{"formula": "ZrAu₂Cs₂S₃Se", "sg": "P1, #1", "xc": "AM05", "calculated minimum direct energy gap [eV]": 1.476}
{"formula": "Pb2SeTe", "sg": "R-3m", "xc": "HSE06", "calculated minimum direct energy gap [eV]": 0.963, "lab value": "PbSe0.5Te0.5 (alloy, Fm-3m): band gap 0.3 eV (300 K, optical gap)"}